[vdW-DF-cx] calcite-type ScBO3 [R-3c, rhombohedral]: volume = 10.0 Å³ per atom; vs lab value: volume 9.93 Å³/atom (diffraction)
[GGA-PBE] rock-salt TiN [Fm-3m, cubic]: volume = 9.6 Å³ per atom; vs lab value: volume 9.51 Å³/atom (diffraction)
[PBE0] rock-salt ScN, (111)-plane biaxial strain: +3% (remark: doubtful: the step to a band edge, which was taken from another method's bands, may not hold here): calculated minimum direct band gap = 2.602 eV; vs lab value: unstrained ScN (rock-salt, Fm-3m): smallest direct gap 2.1 eV
[MACE-MPA-0 (machine-learned potential)] SnSi3C2Ge2 [P3m1, trigonal]: VRH shear modulus G = 18.97 GPa, VRH Young's modulus = 52.92 GPa, elastic constant C11 = 165.5 GPa, elastic constant C12 = 60.78 GPa, elastic constant C13 = 47.79 GPa, elastic constant C33 = 121.1 GPa
[GGA-PBE] Zn8S2Se3Te3 [Pm, monoclinic], (001)-plane biaxial strain: -1.5%: volume = 24.3 Å³ per atom
[revTPSS] In2AlN3 [I-4m2, tetragonal]: volume = 13.9 Å³ per atom
[GGA-PBEsol] gamma′-Co4N, shear strain of +1.12% between the [001] and [110] directions: magnetic moment per atom = 1.26 Bohr magnetons per atom
[PET-MAD-S 1.6 (machine-learned potential)] VTaC2 [R-3m, rhombohedral]: volume = 10.0 Å³ per atom
[GGA-PBE] Ta3Ru3Ge2Si [P-6, hexagonal] (remark: doubtful: it includes the strain energy of another functional's geometry): E_form = -0.42 eV/atom
[r²SCAN] GeSe, 2D sheet: ionisation energy = 4.33 eV
[GGA-PBEsol] GeTiO3 [Pm-3m, cubic]: volume = 11.3 Å³ per atom
[GGA-PBEsol] Pb2Mn2PAs [Pmm2, orthorhombic]: volume = 20.2 Å³ per atom
[GGA-PBE] cubic perovskite SrCoO3 [Pm-3m, cubic], ↑↓↑↓ spin stacking of (001) planes: volume = 11.4 Å³ per atom; vs lab value: SrCoO3 (Pm-3m): volume 11.23 Å³/atom (diffraction)
[GGA-PBEsol] Cd2Zn2Se3Te [Pm, monoclinic]: CBM effective mass = 0.07 m0
[SCAN] Ba3SrTa2O9 [P63/mmc]: directional harmonic mean hole mass ⟨1/m_h*⟩⁻¹ = 2.631 m0
[PET-OMat-S (machine-learned potential)] Y2O2Se [I4/mmm, tetragonal], under 3 GPa pressure: volume = 17.3 Å³ per atom
[PBE+D3(BJ)] BiTaCl8 [P2, monoclinic]: lowest zone-centre optic mode frequency (negative when imaginary) = 28.59 1/cm
[PET-MAD-S 1.6 (machine-learned potential)] AuCuSn2 [R-3, rhombohedral], (0001)-plane biaxial strain: +1%: E_strained − E_unstrained = 1.847 meV atom⁻¹, average of the two in-plane principal stresses (tension taken as positive) = 1.409 GPa
[PET-MAD-S 1.6 (machine-learned potential)] ZrTiS4 [R-3m, rhombohedral]: volume = 18.1 Å³ per atom
[r²SCAN] ilmenite-type MnGeO3 [R-3, rhombohedral], under 10 GPa pressure: CBM effective mass = 0.34 m0
[r²SCAN] CoZnTe2 [P-4m2, tetragonal], (001)-plane biaxial strain: +3%: largest single-site spin moment (m_max) = 2.118 Bohr magnetons
[GGA-PBE] Ca2LiGe [F-43m, cubic]: volume = 24.4 Å³ per atom
[GGA-PBEsol] HfZr4O10 [I4/mmm, tetragonal] (remark: without LO-TO splitting): highest optical phonon frequency at Γ = 684 1/cm
[PBEsol0] InAl2As3 [P3m1, trigonal], (0001)-plane biaxial strain: -1%: calculated minimum direct band gap = 2.210 eV
[GGA-PBEsol] Ni8CO [P4/mmm, tetragonal], under uniaxial strain of +3% in the [001] direction: volume = 10.3 Å³ per atom
[GGA-PBEsol] BN [F-43m], -1.5% uniaxial strain along [111]: a = 3.589 Å, D_calc = 3.565 g cm⁻³, mean nearest-neighbour (NN) spacing = 1.540 Å, shortest B–neighbor distance in the first coordination shell = 1.540 Å, maximum distance from B to its first-shell neighbors = 1.559 Å, strain averaged over the two transverse directions = 0.122 %; vs lab value: BN (zinc blende, F-43m): a = 3.615 Å (high-pressure form); unstrained BN (cubic (borazon), F-43m): density 3.45 g/cm³ (single crystal)
[r²SCAN] Zn4Te3S [Cm, monoclinic]: calculated minimum direct band gap = 1.129 eV
[LAK] Y2Sc4AlN7 [R3m, rhombohedral]: directional harmonic mean hole mass ⟨1/m_h*⟩⁻¹ = 0.436 m0
[GGA-PBE] VGeO4 [Cmmm, orthorhombic]: magnetic moment per atom = 0.16 Bohr magnetons per atom
[PET-MAD-S 1.6 (machine-learned potential)] Cs2TlGaI3F3 [R3m, rhombohedral]: lowest zone-centre optic mode frequency (negative when imaginary) = -41.70 1/cm
[PW91] rock-salt CsI: calculated E_gap = 4.07 eV; vs lab value: CsI (B2 (CsCl-type), Pm-3m): band gap 6.3 eV
[r²SCAN] Sc4GeAlC2 [P-6m2, hexagonal], under uniaxial strain of +1.5% in the [0001] direction: electronic density of states near the Fermi level (within about 0.2 eV) = 0.314 states/eV per atom